We ran optB88-vdW on cubic magnesium silicide and found that its mean atomic volume is 21 Å³ per atom. Experiment gives it a volume of 21.34 Å³/atom (diffraction). When the manganese iron sulfide MnFeS2 in P-4m2, #115 is calculated with LDA, the magnetic moment per atom is 0.1 μB per atom. When Zr8Pt in I4/mmm (on the lattice of Ta8Pt) is calculated with r2SCAN, the calculated band-gap energy is 0.0 eV. When FeIr6Cu intermetallic in P4/mmm, #123 is calculated with HSE12s, the magnetic moment per atom is 0.9 μB per atom. When Ni2InSn3 intermetallic in P42/mcm, #132 is calculated with PET-OMat-S (machine-learned potential), the mean atomic volume is 20 Å³ per atom. We ran PET-OMat-S (machine-learned potential) on Ni4Fe2SeS3 in Cm, #8 and found that its heat of formation is -0.3 eV per atom. When the magnesium hafnium zirconium nitride Mg2HfZrN4 in P2/m, #10 (+2% (001) biaxial strain) is calculated with PET-OMAD-S+D3(BJ) (machine-learned potential), the strain energy per atom is 11.82 meV atom⁻¹ and the average in-plane stress (σ_xx + σ_yy)/2 (tensile > 0) is 8.463 GPa. When L12 GaFe3 is calculated with PBEsol+DMFT, the largest persistent d-electron local moment in the paramagnet is 1.769 Bohr magnetons and the instantaneous d-shell moment (maximum over sites) is 2.320 Bohr magnetons. When ZnSb2Te in R3m, #160 is calculated with rev-vdW-DF2, the bulk elastic modulus is 35 GPa. We ran HSE06 on RbClF in I4/mmm, #139 and found that its calculated band-gap energy is 4.8 eV. We ran SevenNet-0 (machine-learned potential) on the titanium tantalum niobium carbide Ti2Ta2Nb2C3 in C2/m, #12 (+0.75% (001) biaxial strain) and found that its strain energy per atom is 1.616 meV atom⁻¹ and its average in-plane stress (σ_xx + σ_yy)/2 (tensile > 0) is 2.451 GPa. When the magnesium titanium oxide MgTi2O4 in Cmcm, #63 (-3% (001) biaxial strain) is calculated with r2SCAN, the electronic density of states near the Fermi level (within about 0.4 eV) is 0.391 states/eV per atom, the strain energy per atom is 24.73 meV atom⁻¹ and the average in-plane stress (σ_xx + σ_yy)/2 (tensile > 0) is -13.69 GPa.